Computed values

Calculations on AlScGaInO$_{6}$ (Cm, no. 8) (under uniaxial strain of +3% in the [010] direction, other dimensions fixed) with PET-OMat-S (machine-learned potential) yield an energy relative to the unstrained cell of 8.768 meV/atom and a uniaxial stress, positive in tension of 7.709 GPa.

Calculations on RhAl$_{2}$ (P4/mmm, no. 123) with DFT (r2SCAN) yield a lowest optical phonon at the zone centre (negative if imaginary) of 181.2 cm⁻¹.

With hybrid DFT (HSE06), we obtain for Ba2YCu5S6 (C2/m) (+1.5% biaxial strain in the (100) plane) a calculated band gap of 1.99 eV.

Calculations on ScTe (P6$_{3}$/mmc, no. 194) (+3% [0001] uniaxial strain) with DFT (PBEsol) yield an energy relative to the unstrained cell of 3.288 meV/atom and a uniaxial stress, positive in tension of 1.537 GPa.

With PW91, we obtain for In3PAs2 (I-4m2) a volume of 28.3 Å³/atom.

Calculations on wurtzite GaSb (P6$_{3}$mc, no. 186) with WC yield a bulk modulus of 50 GPa. When GaSb (zincblende, F-43m) is measured, the bulk modulus is 57 GPa.

With SCAN, we obtain for CoFe$_{3}$B$_{4}$ (Imm2, no. 44) a net magnetic moment of 0.60 μB/atom.

Calculations on MoNbVSi6 (P2) with SevenNet-l3i5 (machine-learned potential) yield a volume of 13.7 Å³/atom.

With DFT (PBEsol), we obtain for Nb$_{5}$TaAs$_{3}$P$_{3}$ (Cm, no. 8) a density of states within about 0.4 eV of the Fermi level of 0.265 states/eV per atom.

Calculations on ordered Hf$_{0.5}$Zr$_{0.25}$Ti$_{0.25}$O$_{2}$ (Pmm2, no. 25) with rSCAN yield a mean electron effective mass of 1.42 m_e.

Calculations on In4Ga3P6As (Cm) with PET-OMat-S (machine-learned potential) yield a bulk modulus of 63 GPa.

Calculations on ordered Ga$_{0.5}$Al$_{0.5}$Sb (P$\bar{4}$m2, no. 115) with PET-OMAD-S+D3(BJ) (machine-learned potential) yield an elastic constant C44 of 37.30 GPa.

With rigid-ion Morse (force field), we obtain for tetragonal BaTiO3 (P4mm) (+3% biaxial strain in the (110) plane) (remark: doubtful) a volume of 13.4 Å³/atom. When unstrained BaTiO3 (P4mm) is measured, the volume is 12.85 Å³/atom (diffraction).

With PET-MAD-S 1.6 (machine-learned potential), we obtain for Al$_{9}$Fe$_{2}$Ba (P6/mmm, no. 191) (biaxially strained by -1.5% in the (0001) plane) an energy relative to the unstrained cell of 3.955 meV/atom and a mean in-plane stress, positive in tension of -2.380 GPa.

With DFT (PBE), we obtain for MoTiN$_{2}$ (P$\bar{6}$m2, no. 187) (ordered P$\bar{6}$m2 structure with 6% unlike-atom pairs) a density of states within about 0.4 eV of the Fermi level of 0.473 states/eV per atom and an energy relative to the P-6m2 order with 12% unlike pairs of 6.777 meV/atom.

Calculations on beta-Si3N4 (P63/m) (-0.8% biaxial strain in the (11-20) plane) with HSE06@PBE yield a calculated band gap of 5.95 eV. Measurements on unstrained Si3N4 (amorphous) find a band gap of 5.0 eV (298 K).

Calculations on HgPt$_{2}$Te$_{3}$ (P$\bar{3}$m1, no. 164) (biaxially strained by -1% in the (0001) plane) with DFT (r2SCAN) yield a lattice constant a of 7.877 Å, a lattice constant c of 5.625 Å, a density of 10.70 g/cm³, a mean distance to the nearest neighbour of 2.676 Å, a shortest distance from Pt to its first shell of neighbours of 2.625 Å and a longest distance from Pt to its first shell of neighbours of 2.886 Å.

With DFT (PBE), we obtain for ordered Mg$_{0.4}$Cd$_{0.4}$Hg$_{0.2}$Se (P3m1, no. 156) (biaxially strained by +1.5% in the (11$\bar{2}$0) plane) a strain normal to the (11-20) plane of -1.473 %.

With DFT (PBEsol), we obtain for an isolated sheet of VS$_{2}$ (uniaxial Δa/a$_{0}$ = +1.5% at fixed transverse dimensions, with a the shortest lattice vector) a net magnetic moment of 0.27 μB/atom.

With DFT (PBE), we obtain for PdLiKBr$_{4}$ (Pmmm, no. 47) (remark: doubtful) a mean electronic relative permittivity of 3.397.

With rSCAN, we obtain for Co$_{3}$Mo (Pm$\bar{3}$m, no. 221) a density of states within about 0.2 eV of the Fermi level of 0.521 states/eV per atom, a mean Fermi velocity of 3.001 10⁵ m/s, a spin polarisation near the Fermi level of -0.80 % and a largest spin moment on one atom of 0.532 μB.

Calculations on PtZrCaSrO$_{6}$ (Pmmm, no. 47) with CHGNet 0.3.0 (machine-learned potential) (remark: without LO-TO splitting) yield a highest zone-center phonon frequency of 778 cm-1.

With DFT (r2SCAN), we obtain for VTi$_{2}$Sc (Pmm2, no. 25) (remark: doubtful: it includes the strain energy of another functional's geometry) a formation energy of 0.17 eV/atom.

Calculations on RuSbBr6 (P-31m) (on the lattice of RuIrBr6) with PBE+D3(BJ) yield a mean distance to the nearest neighbour of 2.569 Å and a mean distance from the Sb site to its 6 nearest neighbours of 2.737 Å.

With hybrid DFT (HSE06), we obtain for Cr$_{2}$S$_{3}$ (R$\bar{3}$, no. 148) (+2.4% [0001] uniaxial strain) a net magnetic moment of 0.00 μB/atom.

With SevenNet-0+D3(BJ) (machine-learned potential), we obtain for CuPt-ordered AlGaAs2 (R3m) a shear modulus (Hill average) of 30.38 GPa and a Young's modulus (Hill average) of 79.56 GPa.

Calculations on fluorite-type CoSi2 (Fm-3m) (-0.75% biaxial strain in the (111) plane) with PET-OMAD-S (machine-learned potential) yield a volume of 12.4 Å³/atom. In the lab, unstrained CoSi2 (Fm-3m) shows a volume of 12.87 Å³/atom (diffraction).

Calculations on ordered WS$_{0.5}$Se$_{1.5}$ (Pmn2$_{1}$, no. 31) (ε$_{biax}$ = -2.25% in the (001) plane, all other strains zero) with DFT (r2SCAN) yield a hole mass (harmonic mean over directions) of 0.844 m_e.

With DFT (PBEsol), we obtain for cubic RuSrO$_{3}$ (Pm$\bar{3}$m, no. 221) a density of 6.569 g/cm³, a mean distance to the nearest neighbour of 2.118 Å, a lattice constant a of 3.911 Å and a mean distance from the Ru site to its 6 nearest neighbours of 1.956 Å. In experiments on RuSrO3 (orthorhombic, Pnma), the density is 6.484 g/cm³.

With DFT (PBE), we obtain for In$_{3}$BN$_{4}$ (P3m1, no. 156) (remark: without LO-TO splitting) a highest zone-center phonon frequency of 1146 cm-1.

Calculations on ordered GaAs$_{0.5}$Sb$_{0.5}$ (P3m1, no. 156) with DFT (PBE) (remark: doubtful) yield a shear modulus (Hill average) of 32.62 GPa, a Young's modulus (Hill average) of 80.63 GPa, an elastic constant C11 of 98.21 GPa, an elastic constant C12 of 31.21 GPa, an elastic constant C13 of 20.80 GPa and an elastic constant C33 of 116.0 GPa.

Calculations on 1T-TaS$_{2}$ with optB88-vdW yield a bulk modulus of 52 GPa.